CrB4 (Immm): calculated and measured properties

Volume. Experiment gives 7.48 Å³/atom (293 K, diffraction) and 7.45 Å³/atom (diffraction). Calculations give 7.287 Å³/atom with PET-OMAD-S (machine-learned potential), 7.419 Å³/atom with MS-PBEl, 7.36 Å³/atom with r²SCAN, 7.363 Å³/atom with vdW-DF3-opt1, 7.25 Å³/atom with AM05, 7.341 Å³/atom with WC, 7.277 Å³/atom with PBEsol, 7.605 Å³/atom with SOGGA11, 7.338 Å³/atom with r²SCAN+rVV10, 7.421 Å³/atom with PET-OMat-S (machine-learned potential), 7.443 Å³/atom with SevenNet-0 (machine-learned potential), 7.434 Å³/atom with SevenNet-l3i5 (machine-learned potential), 7.117 Å³/atom with LDA and 7.234 Å³/atom with HSE06.